DFT-HSE06 run on half-Heusler MgPtSn finished: density of states N(E) averaged over approximately E_F ± 0.4 eV = 0.373 states/eV per atom
PBEsol+DMFT run on chalcopyrite CuAlTe₂, nickel substitutional on aluminum, with 10% nickel finished: maximum PM-phase persistent d-shell moment = 0.543 Bohr magnetons, maximum instantaneous local moment of a d shell = 1.027 Bohr magnetons
MACE-MPA-0 (machine-learned potential) run on triclinic indium mercury telluride (In₆HgTe₄) (#2) finished: compression modulus = 24 GPa
DFT-PBEsol run on rhombohedral Ir₄Rh intermetallic (#166), neutral vacancy on the iridium sublattice (next to 9 Ir and 3 Rh), cell size N_atoms = 35 finished: density of states N(E) averaged over approximately E_F ± 0.4 eV = 1.023 states/eV per atom
MACE-MPA-0 (machine-learned potential) run on tetragonal FeCoPtNi₅ intermetallic (#123), neutral vacancy on the nickel sublattice (next to 4 Fe and 8 Ni), 32-atom host supercell, chemical potentials taken from the elemental phases finished: ΔE_f = 1.71 eV
r²SCAN+SOC run on orthorhombic Ta₃WMo₄Ru₄Pt₄ (#71) (remark: doubtful: it includes the strain energy of another functional's geometry) finished: energy of mixing ΔE_mix (reference states: WMoRuPt and TaMoRuPt, both in space group Pmmm) = -4.702 meV/atom
evGW@r²SCAN run on rhombohedral rubidium lanthanum sulfide (RbLaS₂) (#166), neutral vacancy on the lanthanum sublattice, cell size N_atoms = 28 (remark: doubtful: a single step from semilocal orbitals may not be sound here) finished: theoretical widest gap in the density of states around E_F = 3.537 eV, theoretical E_gap (HOMO-LUMO) = 0.817 eV; vs experiment: RbLaS2 (R-3m): band gap = 3.84 eV (doped, band edge in photoluminescence excitation)
DFT-PBEsol run on monoclinic Cr₃Rh₇ intermetallic (#12) (remark: not the ground state) finished: mean atomic volume = 13.0 A^3/atom